r2SCAN+rVV10 gives monoclinic S5 Sb1 Sc1 Sn1 in C2/m a V/N of 24 Å3/atom.
r2SCAN meta-GGA gives CaMgBe4P4 in P-3m1 a ΔEf of -0.7 eV/atom.
r2SCAN meta-GGA predicts that triclinic Au1 F6 Hf1 In1 in P-1 has a V/N of 14 Å3/atom.
r2SCAN meta-GGA predicts that SrZrO3 in P21/c has a clamped-ion permittivity ε∞ computed with the r2SCAN functional of 3.74.
r2SCAN+U predicts that monoclinic Ca1 F7 Ni1 Y1 in P21 has a D_calc of 4.19 g/cc and an energy above the lowest-energy combination of other phases of 43 meV per atom.
r2SCAN+rVV10 predicts that ZrNiP in I41md has a V/N of 15 Å3/atom.
an optimally tuned hybrid (PBE-based) predicts that orthorhombic K2 Li1 O9 Sb3 in Pnn2 has a tuned short-range exact-exchange admixture of 25.8 % and a spread Ω of the Wannier function used in the optimal tuning of 0.88 Å².
r2SCAN meta-GGA gives hexagonal Co2 Cr1 Ge1 in P63/mmc a total magnetic moment per atom of 0.0 Bohr magnetons per atom.
Experiment gives Ge3 Ti5 (P63/mcm) a volume of 16.06 Å³/atom (diffraction). r2SCAN meta-GGA gives hexagonal Ge3 Ti5 in P63/mcm a V/N of 16 Å3/atom.
r2SCAN meta-GGA gives triclinic Sn2 Ti1 W1 in P-1 a D_calc of 9.55 g/cc, an energy above the lowest-energy combination of other phases of 107 meV per atom, an E_coh of 4.88 eV/atom and a Fermi-level density of states of 0.58 per eV per atom.
r2SCAN meta-GGA gives monoclinic Au2 O4 Sr3 in P21/c a V/N of 18 Å3/atom.
DFT (PBEsol) predicts that rhombohedral Ba4 O12 Tc3 in R-3m has a shear modulus G of 64 GPa and a Young modulus of 163 GPa.
r2SCAN+rVV10 predicts that hexagonal Ca1 Sn2 in P63/mmc has a ΔEf of -0.5 eV/atom.
HSE06 hybrid DFT gives monoclinic Cs1 S2 Sc1 in C2/c a total magnetic moment per atom of 0.0 Bohr magnetons per atom.
r2SCAN+U gives Fe21Ga7O40 in C2 a maximum local magnetic moment of 3.96 μB, a magnetization of 1.13 T and an energy change from FM to the most stable non-FM ordering of -97 meV per magnetic atom.
r2SCAN+U gives tetragonal La1 O6 V3 in P42 (remark: the magnetic order is undecided) a total magnetic moment per atom of 0.0 Bohr magnetons per atom.